Computed values

compound & space group & system & functional & remark & result & observed \\
\hline
Na$_3$Co$_3$GeO$_8$ & P2/m & - & GGA-PBEsol & - & electron effective mass 1.05 m_e & - \\
MoP2 & C2/m & -1% uniaxial strain along [010] & MACE-MPA-0 (machine-learned potential) & - & volume 14.7 Å³/atom & - \\
HfTiSiGe & Pm & - & GGA-PBEsol & - & density of states within about 0.2 eV of the Fermi level 0.257 states/eV per atom & - \\
ZrNBr (zirconium nitride bromide) & - & freestanding sheet, -2% in-plane biaxial strain & HSE06@PBE & - & electron affinity 3.49 eV & - \\
rock-salt CaO & Fm-3m & - & HSE06@PBE & - & calculated smallest direct gap 6.026 eV & smallest direct gap = 6.88 eV (NaCl structure, 2 K, at X) \\
GeSSe & P6$_3$mc & - & PBE+D3(BJ) & - & volume 20.8 Å³/atom & - \\
Bi3SbSe3Te3 & R3m & - & r²SCAN+D4 & doubtful: it includes the strain energy of another functional's geometry & formation energy -0.31 eV/atom & - \\
La$_2$FeAlO$_6$ & P4/mmm & - & GGA-PBEsol & - & density 6.982 g/cm³; mean distance to the nearest neighbour 2.042 Å; lattice constant a 3.775 Å; lattice constant c 7.620 Å; mean distance from the Fe site to its 6 nearest neighbours 1.901 Å & - \\
TaS$_2$ (tantalum(IV) sulfide) & - & freestanding sheet & GGA-PBEsol & - & density of states within about 0.2 eV of the Fermi level 0.493 states/eV per atom & - \\
Fe$_6$PtCo & P4/mmm & -1.5% (110) biaxial strain & GGA-PBEsol & - & volume 11.6 Å³/atom & - \\
Co$_2$Al & P$\bar{3}$m1 & - & EAM (force field) & - & shear modulus (Hill average) 51.54 GPa; Young's modulus (Hill average) 139.9 GPa; elastic constant C11 268.1 GPa; elastic constant C12 127.7 GPa; elastic constant C13 101.0 GPa; elastic constant C33 275.4 GPa & - \\
beta-sodium thiophosphate & - & uniaxial strain ∥ [111]: +3% & optB88-vdW & - & volume 21.2 Å³/atom & unstrained Na3PS4 (P-421c): volume = 21.44 Å³/atom (300 K, diffraction) \\
SrCdF$_4$ & R$\bar{3}$m & under an applied pressure of 4 GPa & GGA-PBEsol & - & calculated smallest direct gap 4.618 eV & - \\
TaNbCN & P3m1 & +2.4% biaxial strain in the (0001) plane & GGA-PBEsol & - & volume 11.0 Å³/atom & - \\
K$_2$CaC$_2$O$_6$ & R$\bar{3}$m & -1% (0001) biaxial strain & HSE06@PBE & - & calculated smallest direct gap 6.159 eV & - \\
TiSi$_2$O$_6$ & C222 & - & GGA-PBE & - & lowest optical phonon at the zone centre (negative if imaginary) -48.42 cm⁻¹; mean electronic relative permittivity 2.759 & - \\
xanthoconite (silver thioarsenite) & - & uniaxial strain ∥ [001]: -1% & r2SCAN meta-GGA & - & calculated band gap 1.96 eV & unstrained Ag3AsS3 (R3c): band gap = 2.0 eV (approximate) \\
CaAl2Si2-type BaCd$_2$As$_2$ & - & - & GGA-PBE & - & bulk modulus 45 GPa & - \\
Ti$_4$RuNi$_3$Si$_4$ & Pm & - & r2SCAN meta-GGA & - & mean distance from the Ru site to its 12 nearest neighbours 2.665 Å & - \\
TiGe & P6$_3$/mmc & - & GGA-PBE & - & bulk modulus 81 GPa & - \\
TaCuAl$_2$ & I4/mmm & +3.38% shear deformation between [100] and [001] & PET-OMat-S (machine-learned potential) & - & energy relative to the unstrained cell 2.842 meV/atom; shear stress 1.785 GPa & - \\
MnBi$_2$Te$_4$ & - & freestanding sheet & HSE06 hybrid DFT & - & ionization potential 5.40 eV & - \\
CrPC & R$\bar{3}$m & under an applied pressure of 3 GPa & vdW-DF-C09 & - & volume 10.4 Å³/atom & - \\
Se (selenium) & P3$_1$21 & +3% (0001) biaxial strain & PBEsol+D3(BJ) & - & calculated smallest direct gap 0.473 eV & unstrained Se (P3221): smallest direct gap = 1.95 eV (at an unstated temperature) \\
YSc$_2$InN$_4$ & I$\bar{4}$m2 & - & DFT-LDA & - & hole mass (harmonic mean over directions) 0.326 m_e & - \\
ScCu$_2$GaO$_4$ & P$\bar{3}$m1 & +1.5% (0001) biaxial strain & PBEsol+U & doubtful & hole mass (harmonic mean over directions) 3.785 m_e & - \\
wurtzite GaAs & P63mc & - & GFN1-xTB (tight binding) & - & bulk modulus 56 GPa & GaAs (cubic, F-43m): bulk modulus = 75 GPa \\
Sc$_2$Ni$_2$Sn & P4/mbm & - & LAK & - & density of states within about 0.2 eV of the Fermi level 0.636 states/eV per atom & - \\
Ti$_2$N$_2$O & Cmc2$_1$ & - & GGA-PBEsol & doubtful & hole mass (harmonic mean over directions) 1.776 m_e & - \\
BaSrTi$_2$O$_6$ (BST50) & Fm$\bar{3}$m & +3% biaxial strain in (001), no Poisson relaxation & DFT-LDA & - & mean distance to the nearest neighbour 2.148 Å; shortest distance from Ti to its first shell of neighbours 1.955 Å; longest distance from Ti to its first shell of neighbours 2.013 Å & - \\
AlB4Sb5 & R3m & - & PET-MAD-S 1.6 (machine-learned potential) & - & bulk modulus 85 GPa & - \\
HCoSe2 & Cmcm & - & AM05 & - & calculated band gap 0.00 eV & - \\